indium in R-3m, rhombohedral by SevenNet-l3i5 (machine-learned potential) => V/N 27.7 Å³/atom; vs measured: In (I4/mmm): volume = 25.49 Å³/atom (diffraction)
AsPTe3 in P2/m, monoclinic by PET-MAD-S 1.6+D3(BJ) (machine-learned potential) => G_Hill 19.58 GPa, Young's modulus (Voigt–Reuss–Hill average) 49.74 GPa, frequency of the highest optical mode at Γ in the computed cell 260.6 cm^-1, VRH Poisson's ratio 0.270
wurtzite zinc telluride in P63mc, hexagonal, biaxial ε∥ = +3%, (11-20) plane by bond-order (force field) => minimum optical phonon frequency ω_min at the Γ point (imaginary modes negative) 51.41 cm^-1
TaMg4PN6 in Cm, monoclinic by r²SCAN => mean distance between the tantalum site and the 4 closest atoms 1.940 Å
Al3InN2Sb2 in Cm, monoclinic by r2SCAN+SOC (remark: doubtful: it includes the strain energy of another functional's geometry) => E_f -0.38 eV/atom
V3WC4 in Pmm2, orthorhombic by TM => electronic density of states near the Fermi level (within about 0.2 eV) 0.946 states/eV per atom
Ag2PdLa in R3m, rhombohedral by LDA => electronic density of states near the Fermi level (within about 0.2 eV) 0.512 states/eV per atom, mean carrier speed at the Fermi energy 5.029 10⁵ m/s
ScLaAgCu in F-43m by r²SCAN => crystallographic density Dx 6.522 g/cm3, nearest-neighbor distance averaged over all atoms 3.086 Å, a 7.126 Å, mean distance between the scandium site and the 8 closest atoms 3.086 Å
Hg3La2Ca in P4/mmm, tetragonal by PET-OMAD-S (machine-learned potential) => minimum optical phonon frequency ω_min at the Γ point (imaginary modes negative) 41.66 cm^-1
molybdenum, biaxial ε∥ = -1.6%, (110) plane by GGA-PBEsol => electronic density of states near the Fermi level (within about 0.2 eV) 0.626 states/eV per atom, mean carrier speed at the Fermi energy 8.088 10⁵ m/s, direction-averaged ωp 9.014 eV, product of resistivity and electron mean free path, averaged over directions 5.720 10⁻¹⁶ Ω m², energy relative to the unstrained structure 12.77 meV/atom, average in-plane stress (tensile positive) -8.400 GPa; vs measured: Mo (Im-3m): product of resistivity and mean free path = 7.7 10⁻¹⁶ Ω m² (film, 295 K, by Fuchs' model, Fuchs-Sondheimer fit of resistivity against thickness); unstrained Mo (Im-3m): plasma energy = 7.2 eV (295 K, Drude fit)
Rh3Nb in Pm-3m, cubic, biaxial ε∥ = -1.5%, (110) plane by GGA-PBEsol (remark: without LO-TO splitting) => highest Γ-point phonon frequency 245 cm^-1
ZnPd3 in Pm-3m, cubic, biaxial ε∥ = -0.75%, (001) plane by GGA-PBEsol (remark: without LO-TO splitting) => highest Γ-point phonon frequency 233 cm^-1
SrPdCuZn in R3m by HSEsol => V/N 21.2 Å³/atom
Nb2TaSb3 in I41md, tetragonal by MACE-MPA-0 (machine-learned potential) => V/N 21.5 Å³/atom
Ni4Co4AsP3 in I4mm, tetragonal, external pressure of 10 GPa by PBEsol+DMFT => maximum long-time d-shell magnetic moment in the paramagnetic phase 0.073 μ_B, largest instantaneous d-shell magnetic moment 1.349 μ_B, mass enhancement factor 1.306
Y4CaSe7 in Cm, monoclinic by GW (G0W0 from PBEsol) => calculated bandgap 1.56 eV
Ir2BaP2 in I4/mmm, tetragonal by GGA-PBEsol => ρλ along the c-axis 13.87 10⁻¹⁶ Ω m²
SnBa2Ge in Amm2, orthorhombic, biaxial ε∥ = +1.5%, (001) plane by MACE-MPA-0 (machine-learned potential) => minimum optical phonon frequency ω_min at the Γ point (imaginary modes negative) 58.92 cm^-1
cadmium thiogallate in P-42m, tetragonal by N12 => static relative permittivity 8.9; vs measured: CdGa2S4 (I-4): static permittivity = 9.6 (along c, 300 K)
Ir2TaTi in Pm, monoclinic by GGA-PBEsol => electronic density of states near the Fermi level (within about 0.2 eV) 0.731 states/eV per atom, mean carrier speed at the Fermi energy 3.526 10⁵ m/s, G_Hill 70.37 GPa, Young's modulus (Voigt–Reuss–Hill average) 192.8 GPa, direction-averaged ωp 4.490 eV, product of resistivity and electron mean free path, averaged over directions 11.10 10⁻¹⁶ Ω m²
AuBa2P in R3m, rhombohedral by GGA-PBEsol => conduction-band effective mass 0.39 mₑ
Pb4SnS2Se3 in Imm2, orthorhombic by r²SCAN (remark: doubtful) => conduction-band effective mass 0.14 mₑ
MoTa4Ti in C2/m, monoclinic, +0.75% uniaxial strain parallel to [100] by GGA-PBEsol => minimum optical phonon frequency ω_min at the Γ point (imaginary modes negative) 102.1 cm^-1
GeSiO4 in Cmmm, orthorhombic, biaxial ε∥ = -2%, (001) plane by PBEsol on HSE06 bands+SOC => electron mobility averaged over all directions at 300 K 369.5 cm2/V·s, directionally averaged electron mobility in the plane of the applied strain at T = 300 K 322.9 cm2/V·s, μe at 300 K (⊥ strained plane) 462.8 cm2/V·s